Computed values

Within SevenNet-0 (machine-learned potential), Sn2Cr (P6_222) is found to have a volume of 22.1 Å³ per atom. Experimentally, Sn2Cr (Fddd) has a volume of 19.60 Å³/atom (diffraction).
ordered Ga1.5Al1.5P2N (P3m1) (-2.4% biaxial strain in the (11-20) plane) was studied in PBEsol, where its energy relative to the unstrained cell equals 13.55 meV/atom and its mean in-plane stress, positive in tension equals -5.527 GPa.
TaCsN2O8 (C2/m) was studied in PBEsol, where its extinction coefficient at 193 nm equals 0.489.
TaW2SnS8 (P3m1) (+3% uniaxial strain along [11-20], other dimensions held) was studied in rev-vdW-DF2, where its density of states within about 0.4 eV of the Fermi level equals 0.230 states/eV per atom, its energy relative to the unstrained cell equals 9.613 meV/atom and its uniaxial stress, positive in tension equals 5.345 GPa.
NiIrCrTa (Pmmm) was studied in LDA, where its density of states within about 0.2 eV of the Fermi level equals 0.812 states/eV per atom, its mean Fermi velocity equals 3.820 10⁵ m/s, its shear modulus (Hill average) equals 140.8 GPa, its Young's modulus (Hill average) equals 364.7 GPa, its largest spin moment on one atom equals 0.000 μB and its Poisson's ratio (Hill average) equals 0.295.
Within SCAN+rVV10, Ni3Fe5 (I4/mmm) (remark: doubtful: it includes the strain energy of another functional's geometry) is found to have a formation energy of -0.04 eV per atom.
FePdS2 (P-6m2) (at 4 GPa) was studied in LDA, where its magnetic moment equals 0.00 μB per atom.
PtFe3O (Pm-3m) (spins parallel) was studied in vdW-DF2, where its volume equals 12.7 Å³ per atom.
Within PBEsol, wurtzite-derived beryllium silicon nitride (-1% biaxial strain in the (010) plane) is found to have a hole mass (harmonic mean over directions) of 0.759 m_e, an energy relative to the unstrained cell of 2.962 meV/atom and a mean in-plane stress, positive in tension of -5.540 GPa.
GaPdZr6 (Pm-3) was studied in AM05 (remark: doubtful: it includes the strain energy of another functional's geometry), where its formation energy equals -0.34 eV per atom.
AgPdSr2 (Fm-3m) was studied in PBEsol, where its volume equals 26.3 Å³ per atom.
Within r2SCAN, Ni5CoS8 (F-43m) (+2.4% uniaxial strain along [110], other dimensions held) is found to have a density of states within about 0.4 eV of the Fermi level of 0.565 states/eV per atom, an energy relative to the unstrained cell of 4.885 meV/atom and a uniaxial stress, positive in tension of 4.651 GPa.